DFT-PBEsol predicts that B-O5Ta2 (space group No. 15) has a volume of 12.0 Å³ per atom. In the lab, O5Ta2 (Pmmm) shows a volume of 12.73 Å³/atom (diffraction). DFT (r2SCAN) predicts that AgCr4HgSe8 (space group No. 216) (ferromagnetic alignment) has a volume of 22.2 Å³ per atom. WC predicts that Al2SeSi (space group No. 122) (pressure: 4 GPa) has a volume of 22.1 Å³ per atom. DFT (r2SCAN) gives BeP4Si2Zn (space group No. 5) a volume of 17.8 Å³ per atom. r2SCAN0 predicts that Au2HgSiSe4 (space group I-42m) has a volume of 25.0 Å³ per atom. DFT-PBEsol predicts that Al12NiPt (space group No. 2) has a volume of 15.2 Å³ per atom. TM gives YGa2Sb (space group P4/mmm) a volume of 20.9 Å³ per atom. DFT-PBEsol gives Ga3PtRu2 (space group No. 123) a volume of 13.8 Å³ per atom. DFT (r2SCAN) predicts that CuSSbSi (space group No. 160) has a volume of 21.9 Å³ per atom. DFT (r2SCAN) predicts that Ag2CuInS4 (space group No. 121) (biaxial ε_∥ = +0.8%, (001) plane) has a volume of 22.0 Å³ per atom. PET-OMat-S (machine-learned potential) predicts that Hg3MgS2SeTe (space group No. 6) has a volume of 29.3 Å³ per atom. DFT (r2SCAN) predicts that AlCuHg2Te4 (space group No. 31) (-2% axial strain in the [100] direction) has a volume of 30.9 Å³ per atom. hybrid DFT (HSE06) gives Mg2SnO4 (space group Cmc21) a volume of 10.7 Å³ per atom. DFT (r2SCAN) predicts that Mo12NbTa (space group No. 148) (biaxial ε_∥ = +0.75%, (0001) plane) has a volume of 16.0 Å³ per atom. DFT (r2SCAN) gives FeGa4Sc2Sn2 (space group No. 139) a volume of 18.9 Å³ per atom. DFT (r2SCAN) gives InAl3As2P2 (space group P3m1) (-1% uniaxial strain along [11-20]) a volume of 22.8 Å³ per atom. DFT-PBEsol gives Sb3As5O14 (space group P-1) a volume of 13.7 Å³ per atom. DFT-PBEsol predicts that Zr4PtGa (space group I422) has a volume of 19.6 Å³ per atom. DFT-PBEsol gives MgPb3S3Se (space group No. 160) (biaxial ε_∥ = +3%, (0001) plane) a volume of 25.0 Å³ per atom. vdW-DF predicts that Al3Ni (space group No. 47) (biaxial ε_∥ = -1.6%, (001) plane) has a volume of 14.7 Å³ per atom. DFT (r2SCAN) predicts that BiIn (space group No. 129) (biaxial ε_∥ = +3%, (100) plane) has a volume of 32.5 Å³ per atom. Experiment gives unstrained BiIn (P4/nmm) a volume of 29.88 Å³/atom (diffraction). hybrid DFT (HSE06) gives wurtzite InSb a volume of 35.0 Å³ per atom. When InSb (F-43m) is measured, the volume is 33.98 Å³/atom (diffraction). DFT-PBEsol gives beta-BeO a volume of 7.1 Å³ per atom. As measured, BeO (P42/mnm) has a volume of 6.97 Å³/atom (diffraction). PET-MAD-S 1.6+D3(BJ) (machine-learned potential) gives Ca5MgSTe5 (space group No. 8) (biaxial ε_∥ = +1.5%, (100) plane) a volume of 29.8 Å³ per atom.